trigonal ordered Ge0.25Si0.75 in No. 156, under 2 GPa pressure by DFT-PBEsol → lattice constant a 3.843 Å, lattice constant c 19.05 Å, density 3.207 g/cm³, mean distance to the nearest neighbour 2.353 Å, shortest distance from Si to its first shell of neighbours 2.344 Å, longest distance from Si to its first shell of neighbours 2.401 Å
Cd2SeTe in R3m by DFT-PBEsol → lattice constant a 4.450 Å, lattice constant c 21.80 Å, density 5.748 g/cm³, mean distance to the nearest neighbour 2.681 Å, shortest distance from Cd to its first shell of neighbours 2.633 Å, longest distance from Cd to its first shell of neighbours 2.810 Å
monoclinic cobalt platinum palladium silicide CoPt2PdSi4 in No. 6 by DFT-PBE → lattice constant a 5.450 Å, lattice constant b 3.508 Å, lattice constant c 5.995 Å, density 9.678 g/cm³, mean distance to the nearest neighbour 2.371 Å, β of the conventional cell 90.27 °
rhombohedral indium gallium sulfide InGaS3 in No. 161, biaxially strained by -0.8% in the (0001) plane by DFT-PBE → lattice constant a 6.394 Å, lattice constant c 17.43 Å, density 4.533 g/cm³, mean distance to the nearest neighbour 2.427 Å, shortest distance from S to its first shell of neighbours 2.392 Å, longest distance from S to its first shell of neighbours 2.692 Å
hexagonal dysprosium cobalt phosphide Dy2Co12P7 in No. 174 by DFT-PBE → lattice constant a 9.002 Å, lattice constant c 3.582 Å
SrBi in Cmcm, at 1.5 GPa by DFT-PBEsol → lattice constant a 4.743 Å, lattice constant b 12.35 Å, lattice constant c 4.682 Å, density 7.184 g/cm³, mean distance to the nearest neighbour 3.355 Å, shortest distance from Sr to its first shell of neighbours 3.355 Å
hexagonal TaMoS2Se2 in No. 187, [1-100] axis strained uniaxially by +3% by PBE+D3(BJ) → lattice constant a 3.358 Å, lattice constant c 12.27 Å, density 7.047 g/cm³, mean distance to the nearest neighbour 2.497 Å, shortest distance from Mo to its first shell of neighbours 2.528 Å, longest distance from Mo to its first shell of neighbours 2.552 Å
WSSe, two-dimensional crystal by DFT-PBEsol → lattice constant a 3.208 Å, lattice constant b 5.549 Å, mean distance to the nearest neighbour 2.438 Å, height between the outermost atoms 3.383 Å
tetragonal tantalum telluride TaTe4 in No. 124 by DFT-PBEsol → lattice constant a 6.488 Å, lattice constant c 6.772 Å, density 8.053 g/cm³, mean distance to the nearest neighbour 2.861 Å, shortest distance from Te to its first shell of neighbours 2.861 Å, longest distance from Te to its first shell of neighbours 3.262 Å [measured: a = 6.51, c = 6.81 Å (powder X-ray diffraction)]
monoclinic ordered Ga0.125Al0.875As0.5Sb0.5 in No. 8 by DFT-PBEsol → lattice constant a 28.39 Å, lattice constant b 4.179 Å, lattice constant c 7.223 Å, density 4.187 g/cm³, mean distance to the nearest neighbour 2.517 Å, β of the conventional cell 104.6 °
rhombohedral niobium vanadium arsenide Nb3V3As2 in No. 155 by DFT-PBE → lattice constant a 7.011 Å, lattice constant c 8.570 Å, density 7.940 g/cm³, mean distance to the nearest neighbour 2.539 Å, shortest distance from As to its first shell of neighbours 2.726 Å, longest distance from As to its first shell of neighbours 2.812 Å
hexagonal zirconium molybdenum nitride ZrMoN2 in No. 187, biaxially strained by -1% in the (0001) plane by DFT-PBEsol → lattice constant a 2.949 Å, lattice constant c 5.640 Å, density 8.413 g/cm³, mean distance to the nearest neighbour 2.170 Å, shortest distance from Zr to its first shell of neighbours 2.299 Å, longest distance from Zr to its first shell of neighbours 2.299 Å
tetragonal intermetallic TiRuIrAl in No. 99, [001] axis strained uniaxially by -1.5% by DFT-PBEsol → lattice constant a 3.055 Å, lattice constant c 5.888 Å, density 11.13 g/cm³, mean distance to the nearest neighbour 2.597 Å, shortest distance from Ir to its first shell of neighbours 2.621 Å, longest distance from Ir to its first shell of neighbours 3.055 Å
monoclinic SbGaNP in No. 6, [001] axis strained uniaxially by -0.75% by DFT-PBEsol → lattice constant a 6.000 Å, lattice constant b 3.553 Å, lattice constant c 6.948 Å, density 5.315 g/cm³, mean distance to the nearest neighbour 2.123 Å, shortest distance from N to its first shell of neighbours 1.870 Å
MoSSe in P63mc by PBE+D3(BJ) → lattice constant a 3.212 Å, lattice constant c 12.38 Å, density 6.213 g/cm³, mean distance to the nearest neighbour 2.444 Å
monoclinic silver vanadium tungsten oxide AgVW2O8 in No. 15 by PBE+U → lattice constant a 9.795 Å, lattice constant b 11.77 Å, lattice constant c 5.144 Å, β of the conventional cell 91.10 °
gallium nitride GaN, biaxially strained by -1.5% in the (0001) plane by DFT-PBE → lattice constant a 3.170 Å, lattice constant c 5.279 Å, density 6.053 g/cm³, mean distance to the nearest neighbour 1.949 Å, shortest distance from Ga to its first shell of neighbours 1.949 Å, longest distance from Ga to its first shell of neighbours 1.970 Å [measured: unstrained GaN (hexagonal, P63mc): a = 3.19, c = 5.18 Å, density 6.1 g/cm³ (293 K)]
trigonal cobalt zirconium nickel silicide CoZr3Ni2Si3 in No. 156 by DFT-PBE → lattice constant a 3.964 Å, lattice constant c 11.10 Å, density 5.873 g/cm³, mean distance to the nearest neighbour 2.476 Å, shortest distance from Si to its first shell of neighbours 2.419 Å, longest distance from Si to its first shell of neighbours 2.911 Å
monoclinic intermetallic Ta5Nb in No. 10, biaxially strained by +0.5% in the (001) plane by DFT-r2SCAN → lattice constant a 2.879 Å, lattice constant b 4.702 Å, lattice constant c 8.059 Å, density 15.19 g/cm³, mean distance to the nearest neighbour 2.841 Å, shortest distance from Nb to its first shell of neighbours 2.843 Å
monoclinic Sc2TiSiO7 in No. 8, [100] axis strained uniaxially by +1% by DFT-PBEsol → lattice constant a 6.466 Å, lattice constant b 8.629 Å, lattice constant c 4.939 Å, density 3.420 g/cm³, mean distance to the nearest neighbour 1.779 Å, shortest distance from Si to its first shell of neighbours 1.633 Å
orthorhombic ZrNb3Si2Ge2 in No. 25, biaxially strained by +0.8% in the (001) plane by DFT-PBEsol → lattice constant a 3.634 Å, lattice constant b 7.747 Å, lattice constant c 4.732 Å, density 7.123 g/cm³, mean distance to the nearest neighbour 2.648 Å, shortest distance from Nb to its first shell of neighbours 2.628 Å
Ta3V8W in R3m by DFT-PBE → lattice constant a 5.017 Å, lattice constant c 24.62 Å, density 10.53 g/cm³, mean distance to the nearest neighbour 2.644 Å, shortest distance from V to its first shell of neighbours 2.494 Å, longest distance from V to its first shell of neighbours 2.531 Å
tetragonal indium aluminum antimonide In5AlSb6 in No. 115, under 6 GPa pressure by DFT-r2SCAN → lattice constant a 4.440 Å, lattice constant c 18.78 Å, density 5.973 g/cm³, mean distance to the nearest neighbour 2.706 Å, mean distance from the Sb site to its 4 nearest neighbours 2.717 Å
Co3Pt2Pd in P4/mmm, +1.6% uniaxial strain along [110] by DFT-PBEsol → lattice constant a 2.662 Å, lattice constant c 10.92 Å, density 14.45 g/cm³, mean distance to the nearest neighbour 2.601 Å, shortest distance from Co to its first shell of neighbours 2.599 Å, longest distance from Co to its first shell of neighbours 2.662 Å